{"formula": "orthorhombic Ga2AlNP2", "sg": "#44", "xc": "PBEsol", "mean electron mass [m_e]": 0.11}
{"formula": "trigonal Sc3Ag2", "sg": "#164", "xc": "mBEEF", "energy of formation [eV/atom]": -0.2}
{"formula": "CuAgN2C2O2", "sg": "C2/m", "xc": "LDA", "energy of formation [eV/atom]": 0.3}
{"formula": "tetragonal BaAu2GaGe", "sg": "#119", "case": "ε_biax = -1.5% in the (110) plane", "xc": "r²SCAN", "computed band gap [eV]": 0.0}
{"formula": "BaPd3Au2", "sg": "P6/mmm", "xc": "PET-OMat-S (machine-learned potential)", "lowest optical phonon at the zone centre (negative if imaginary) [cm⁻¹]": 40.64}
{"formula": "Mg6GaSn", "sg": "Amm2", "xc": "LDA", "volume [Å³/atom]": 21}
{"formula": "SeO2", "sg": "P41212", "lab value": "SeO2 (P42/mbc): volume 14.75 Å³/atom (286 K, diffraction)", "xc": "MS-B86bl", "volume [Å³/atom]": 17}
{"formula": "cubic CaPbF6 (calcium hexafluoroplumbate)", "sg": "#225", "case": "under 6 GPa", "lab value": "CaPbF6 (Fm-3m) at ambient pressure: a = 8.476 Å (diffraction)", "xc": "r²SCAN", "lattice constant a [Å]": 8.383, "density [g/cm³]": 4.073, "mean distance to the nearest neighbour [Å]": 2.049, "shortest distance from F to its first shell of neighbours [Å]": 2.034, "longest distance from F to its first shell of neighbours [Å]": 2.158, "change in volume [%]": -8.063}
{"formula": "tetragonal In3GaAs4", "sg": "#115", "case": "ε_biax = +1.5% in the (110) plane", "xc": "PBEsol", "volume [Å³/atom]": 27}
{"formula": "Fe2Pd3Zn", "sg": "P4/mmm", "xc": "v2-sregTM", "net moment [μB/atom]": 1.1}
{"formula": "AgHg2BSe4", "sg": "I-4", "case": "-1.6% biaxial strain in the (001) plane", "xc": "r²SCAN", "lattice constant a [Å]": 5.715, "lattice constant c [Å]": 11.70, "density [g/cm³]": 7.263, "mean distance to the nearest neighbour [Å]": 2.296, "shortest distance from Hg to its first shell of neighbours [Å]": 2.675, "longest distance from Hg to its first shell of neighbours [Å]": 2.702}
{"formula": "cubic KBaBi", "sg": "#216", "case": "using the KBaSb cell parameters", "xc": "HSE06", "computed band gap [eV]": 1.3}
{"formula": "ScAlO3", "sg": "R32", "lab value": "ScAlO3 (Pnma): bulk modulus 218 GPa (isothermal equation of state from diffraction to 5.2 GPa)", "xc": "PET-OMAD-S (machine-learned potential)", "bulk modulus [GPa]": 206}
{"formula": "monoclinic InAl2GaAs2Sb2", "sg": "#6", "case": "ε_biax = -1.5% in the (010) plane", "xc": "r²SCAN", "energy relative to the unstrained cell [meV/atom]": 4.839, "mean in-plane stress, positive in tension [GPa]": -1.901}
{"formula": "orthorhombic IrCu3", "sg": "#47", "xc": "PET-OMAD-S (machine-learned potential)", "lowest optical phonon at the zone centre (negative if imaginary) [cm⁻¹]": 95.90}
{"formula": "tetragonal Ta4WNb", "sg": "#123", "xc": "PET-MAD-S 1.6 (machine-learned potential)", "energy of formation [eV/atom]": 0.0}
{"formula": "V2NbSb", "sg": "Ama2", "case": "on the lattice of Ti2NbSb", "xc": "PBEsol", "remark": "doubtful", "electron-phonon coupling constant λ": 0.469, "electrons' mean free path at 300 K [nm]": 2.261}
{"formula": "Sc2SnSeS3", "sg": "Cm", "xc": "PBEsol", "remark": "doubtful: the gap is so narrow that the bands may be inverted", "mean electron mass [m_e]": 0.39}
{"formula": "Al5As3Sb2", "sg": "Imm2", "case": "+1% biaxial strain in the (001) plane", "xc": "PBEsol", "volume [Å³/atom]": 26}
{"formula": "ZnIn2Te4", "sg": "I-4", "xc": "PET-OMat-S (machine-learned potential)", "volume [Å³/atom]": 35}
{"formula": "tetragonal Fe2CoPt2Ni", "sg": "#99", "xc": "r²SCAN", "density of states within about 0.2 eV of the Fermi level [states/eV per atom]": 0.832, "spin polarisation near the Fermi level [%]": -66.44, "largest spin moment on one atom [μB]": 3.243}
{"formula": "IrRh4Al5", "sg": "P4/m", "xc": "PBEsol", "phonon-limited resistivity at 300 K [μΩ cm]": 6}
{"formula": "post-perovskite calcium stannate", "case": "-2% [100] uniaxial strain", "xc": "PBEsol", "lowest optical phonon at the zone centre (negative if imaginary) [cm⁻¹]": 86.70, "mean electronic relative permittivity": 4.290, "long-wavelength refractive index (mean over directions)": 2.071}
{"formula": "BeO2", "sg": "Pa-3", "case": "+2% biaxial strain in the (001) plane", "xc": "r2SCAN+D3(BJ)-ATM", "lowest optical phonon at the zone centre (negative if imaginary) [cm⁻¹]": 241.0, "mean electronic relative permittivity": 3.514, "long-wavelength refractive index (mean over directions)": 1.875}